DFT results

Formula	Space group	System	Method	Remark	Result	measured
trigonal Hf3Ta3C4	P3m1	-	PBEsol	-	energy of formation -0.6 eV/atom	-
chalcopyrite ZnSiAs2	I-42d	-2% (100) biaxial strain	mBJ	-	mean electron mass 0.38 m_e	-
tetragonal Lu2ScAlO6	P4/mmm	-	PBE	doubtful	hole mass (harmonic mean over directions) 0.888 m_e	-
FeAl2O4 spinel	-	+0.75% (001) biaxial strain	PET-OMat-S (machine-learned potential)	-	energy relative to the unstrained cell 0.671 meV/atom; mean in-plane stress, positive in tension 1.394 GPa	-
monoclinic Ge3Si5	Cm	pressure: 4 GPa	SevenNet-l3i5 (machine-learned potential)	-	volume 21 Å³/atom	-
tetragonal HfZr2N3	I4/mmm	+2% (100) biaxial strain, out-of-plane dimension fixed	PBE	-	calculated band gap 0.0 eV	-
orthorhombic Zr2PtNi	Amm2	+1.5% (001) biaxial strain	PBEsol	-	longest distance from Ni to its first shell of neighbours 2.874 Å; strain normal to the (001) plane -1.505 %	-
cubic TiSi3Ge4	P-43m	-	GFN1-xTB (tight binding)	-	calculated smallest direct gap 0.291 eV	-
tetragonal NdFe4C4	P4_2/n	-	PBE	-	lattice constant a 7.078 Å; lattice constant c 3.580 Å	-
monoclinic Li2TiO3	C2/c	-	PBEsol	-	calculated band gap 2.5 eV	-
B1 RbCl	-	-	PBE+D3(BJ)	-	mean electronic relative permittivity 2.336; long-wavelength refractive index (mean over directions) 1.528; birefringence (extraordinary less ordinary index) 0.000	electronic permittivity = 2.19 (rock-salt, square of optical refractive index), refractive index = 1.472 (extrapolated to infinite wavelength)
hexagonal Fe11Ni	P-6m2	-	PBE	doubtful	density 8.968 g/cm³; mean distance to the nearest neighbour 2.417 Å; lattice constant a 2.463 Å; lattice constant c 23.72 Å; mean distance from the Fe site to its 12 nearest neighbours 2.446 Å	-
CoAuAl	Pm	at 2.5 GPa	CHGNet 0.3.0 (machine-learned potential)	-	volume 14 Å³/atom	-
monoclinic GeSi2N4	Pm	+3% (001) biaxial strain	HSE06@PBE	-	calculated smallest direct gap 4.677 eV	-
GaBP2	P3m1	+0.5% biaxial strain in the (0001) plane	LDA	-	calculated band gap 0.3 eV	-
tetragonal ScNbGe4	I422	-	PET-OMat-S (machine-learned potential)	without LO-TO splitting	top optical phonon 318 cm-1	-
tetragonal TlInTe5	I-4	ordering with I-4 symmetry, 33% of pairs unlike	MACE-MPA-0 (machine-learned potential)	-	energy relative to the I-4 order with 100% unlike pairs -3.659 meV/atom	-
tetragonal Ga2TeS	P4/mmm	-	PBE	-	volume 22 Å³/atom	-
orthorhombic HfZr2NbO8	Pmm2	+1.6% strain along [001], no Poisson relaxation	PBEsol	doubtful	density of states within about 0.4 eV of the Fermi level 0.259 states/eV per atom	-
tetragonal KNb4O5F	P4/mmm	-	SevenNet-l3i5 (machine-learned potential)	-	volume 14 Å³/atom	volume = 13.15 Å³/atom (diffraction)
Si2SnGe	P31m	-3% biaxial strain in the (0001) plane	PBE0	doubtful: the step to a band edge, which was taken from another method's bands, may not hold here	calculated smallest direct gap 1.715 eV	-
CsCl-type AlRu	-	-	optB88-vdW	-	elastic constant C44 117.3 GPa; Poisson's ratio (Hill average) 0.280; longitudinal speed of sound in a polycrystal 6.562 km/s; transverse speed of sound in a polycrystal 3.625 km/s; elastic Debye temperature 504.3 K	Poisson's ratio = 0.28 (polycrystal, experimental column of Table 8)
monoclinic AlB5As6	Pm	-	rev-vdW-DF2	-	energy of formation 0.0 eV/atom	-
4H-Ag	P63/mmc	+2.25% shear strain between [1-100] and [0001]	PBE	doubtful	energy relative to the unstrained cell 0.549 meV/atom	-
tetragonal MnSn2	I4/mcm	-	PBE	without LO-TO splitting	top optical phonon 211 cm-1	-
trigonal W3MoS2Se6	P3m1	+1.6% (0001) biaxial strain, out-of-plane dimension fixed	PBE+D3(BJ)	-	calculated smallest direct gap 0.492 eV	-
cubic KNaO	F-43m	pressure: 5 GPa	r2SCAN	-	volume 16 Å³/atom	-
hexagonal LiLaF4	P-6m2	-	PBEsol	-	energy of formation -3.5 eV/atom	-
Ti2NbAlC2	P3m1	at 3 GPa	PBE	-	change in volume -1.716 %	-
orthorhombic Au2ClI	Amm2	-	LDA	-	volume 22 Å³/atom	-
hexagonal PtAg	P-6m2	+2.25% uniaxial deformation along [0001]	EAM (force field)	-	volume 16 Å³/atom	-
tetragonal BiSc2InN4	P4/mmm	-2% (001) biaxial strain	PBEsol	-	density of states within about 0.2 eV of the Fermi level 0.147 states/eV per atom; energy relative to the unstrained cell 13.24 meV/atom; mean in-plane stress, positive in tension -8.249 GPa	-